Calculated properties

Sr₂Pt₄SnGeSi₂ (space group P2₁/m), (2,2) superlattice by PET-MAD-S 1.6 (machine-learned potential) -> cell volume per atom 20 A^3/atom
Pd₂B (space group I4/mcm) by SOGGA11 -> cell volume per atom 12 A^3/atom [expt.: Pd2B (Pnnm): volume = 12.47 Å³/atom (diffraction)]
Li₂TaNbO₄ (space group P6̄m2), (1,1) superlattice by r²SCAN -> cell volume per atom 9 A^3/atom
Fe₂Pd₃Au (space group Cmmm) by GGA-PBEsol -> cell volume per atom 14 A^3/atom
LaCoIn₂Bi (space group P4/mmm) by r²SCAN -> cell volume per atom 26 A^3/atom
CeZrS₄ (space group P4/nmm), (2,2) superlattice by GGA-PBEsol -> cell volume per atom 21 A^3/atom
WBC (space group P2/c), (2,2) superlattice by HISS -> cell volume per atom 9 A^3/atom
Al₂SnBi₂ (space group I4/mmm) by vdW-DF-cx -> cell volume per atom 27 A^3/atom
Mg₂TaPt₃ (space group P4/mmm) by PET-MAD-S 1.6 (machine-learned potential) -> cell volume per atom 16 A^3/atom
MgAuB₄ (space group P6/mmm), (2,2) superlattice by r²SCAN -> cell volume per atom 10 A^3/atom
La₂FeRuGe₂ (space group P2₁/m), (2,2) superlattice by MACE-MPA-0 (machine-learned potential) -> cell volume per atom 22 A^3/atom
Sr₂Pd₄ZnGe₃ (space group P4̄m2) by GGA-PBEsol -> cell volume per atom 19 A^3/atom
RuC₂ (space group Pmmn) by GGA-PBEsol -> cell volume per atom 9 A^3/atom
La₂TaNbO₈ (space group Cm), (2,2) superlattice by r²SCAN -> cell volume per atom 14 A^3/atom
Nb₂Ir₂SiGe (space group P6̄m2) by r²SCAN -> cell volume per atom 15 A^3/atom
YRu₃Ni₂ (space group P6/mmm) by GGA-PBEsol -> cell volume per atom 15 A^3/atom